Calculated properties

Calculations on Mg3Na2P2S (space group P4/mmm) with SevenNet-0 (machine-learned potential) yield a frequency of the lowest Γ-point optical mode (negative values denote imaginary frequencies) of 57.19 cm⁻¹. With PET-MAD-S 1.6 (machine-learned potential), we obtain for InAuS (space group Cmme) a formation energy from the elements of -0.1 eV per atom. Calculations on zinc-blende GaSb (space group F-43m) (-0.8% uniaxial strain along [001]) with GGA-PBEsol yield a crystallographic density D_x of 5.588 g/cm3, a mean nearest-neighbour (NN) spacing of 2.644 Å, a shortest Ga–neighbor distance in the first coordination shell of 2.644 Å, a maximum distance from Ga to its first-shell neighbors of 2.644 Å and a mean transverse strain ε_trans of 0.259 %. When unstrained GaSb (sphalerite, F-43m) is measured, the density is 5.619 g/cm³. With r²SCAN, we obtain for a sheet of NbWSe4 an electron work function of 5.5 eV. Calculations on WNbS2Se2 (space group P-6m2) with PBE+D3(BJ) yield a formation energy from the elements of -0.8 eV per atom. With GGA-PBE, we obtain for CuPS2 (space group Amm2) (remark: doubtful: it includes the strain energy of another functional's geometry) a formation energy from the elements of 0.2 eV per atom. Calculations on TaNb2C3 (space group P-3m1) with GGA-PBE yield a DOS near E_F (about ±0.2 eV) of 0.327 states/eV per atom. Calculations on RuSi (space group Pnma) with GGA-PBEsol (remark: doubtful: it includes the strain energy of another functional's geometry) yield a formation energy from the elements of -0.6 eV per atom. Measurements on RuSi (phase not stated) find a formation enthalpy of -67 kJ/mol (298 K). Calculations on PdIn (space group Pm-3m) with GGA-PBEsol yield a B_0 of 137 GPa. Calculations on alpha-SnO (space group P4/nmm) with PBE+D3(BJ) yield a cell length a of 3.838 Å, a c of 4.748 Å, a crystallographic density D_x of 6.396 g/cm3, a mean nearest-neighbour (NN) spacing of 2.243 Å, a shortest Sn–neighbor distance in the first coordination shell of 2.243 Å and a maximum distance from Sn to its first-shell neighbors of 2.243 Å. Experimentally, SnO (P4/nmm) has a = 3.804, c = 4.826 Å (tetragonal PbO (B10) type) and a density of 6.446 g/cm³ (tetragonal). Calculations on Zr2AuCuSi4 (space group P-4m2) with PET-MAD-S 1.6 (machine-learned potential) yield a frequency of the lowest Γ-point optical mode (negative values denote imaginary frequencies) of 98.43 cm⁻¹. Calculations on Ba2MnCoO6 (space group P4/mmm) with SevenNet-0 (machine-learned potential) (remark: without LO-TO splitting) yield a highest Γ-point phonon frequency of 446 cm⁻¹. With GGA-PBEsol, we obtain for spinel CdAl2O4 a volume per atom of 11 Å^3/atom. Calculations on KLaRuO4 (space group I4mm) (+1.5% biaxial strain in the (001) plane) with revPBE yield an electronic density of states at the Fermi level N(E_F) of 0.711 states/eV per atom, an energy relative to the unstrained structure of 5.077 meV atom⁻¹ and a half-trace of the in-plane stress tensor (compression negative) of 3.567 GPa. With PET-MAD-S 1.6 (machine-learned potential), we obtain for Mg2Zn3S3Se2 (space group R3m) a VRH shear modulus G of 25.65 GPa and a Hill Young's modulus E_H of 67.56 GPa. With PBE0@PBE, we obtain for Ga2AlN3 (space group P3m1) a theoretical direct band gap of 4.333 eV. Measurements on Ga2AlN3 (alloy, P63mc) find a band gap of 4.09 eV (film, photoluminescence peak).